DFT results

LiTlMoF₆ (space group P312) was studied in WC, where its density of states within about 0.2 eV of the Fermi energy equals 0.770 states/eV per atom, its spin polarisation near the Fermi level equals 100 % and its maximum local spin moment equals 1.068 Bohr magnetons. Within AM05, Al₅N₄Sb (space group I4̄m2) is found to have a density of states within about 0.2 eV of the Fermi energy of 0.234 states/eV per atom. Ti₃C₂ (space group R3̄m) was studied in r2SCAN+rVV10, where its density of states within about 0.2 eV of the Fermi energy equals 0.520 states/eV per atom. Within MS0, Heusler FeCo₂Ge (uniaxially strained by +1.6% along [111]) is found to have a density of states within about 0.2 eV of the Fermi energy of 0.234 states/eV per atom, an average electron speed at the Fermi level of 6.809 10⁵ m/s, a spin polarisation near the Fermi level of 35.09 %, a maximum local spin moment of 3.049 Bohr magnetons, a strain energy of 2.892 meV per atom and a longitudinal stress in uniaxial tension (+) or compression (−) of 4.958 GPa. Within HISS, IrNiCu (space group I4mm) (lattice fixed to that of CoNiCu) is found to have a density of states within about 0.2 eV of the Fermi energy of 0.583 states/eV per atom and an average electron speed at the Fermi level of 4.450 10⁵ m/s. TiNiPt5 (space group P4/mmm) was studied in WC, where its density of states within about 0.2 eV of the Fermi energy equals 1.476 states/eV per atom, its spin polarisation near the Fermi level equals -18.79 % and its maximum local spin moment equals 0.602 Bohr magnetons. Within SCAN, D019 Fe₃Sn (space group P6₃/mmc) (ε_biax = +2.4% in the (0001) plane) is found to have a density of states within about 0.2 eV of the Fermi energy of 0.629 states/eV per atom, a spin polarisation near the Fermi level of -37.02 %, a maximum local spin moment of 2.720 Bohr magnetons, a strain energy of 13.86 meV per atom and an average in-plane stress (tensile positive) of 5.070 GPa. When unstrained Fe3Sn (P63/mmc) is measured, the ordered moment is 2.27 μB (single crystal, for Fe, 2 K, SQUID saturation magnetisation per Fe). Ti₂Bi (space group I4/mmm) was studied in rMS-RPBEl, where its density of states within about 0.2 eV of the Fermi energy equals 1.152 states/eV per atom.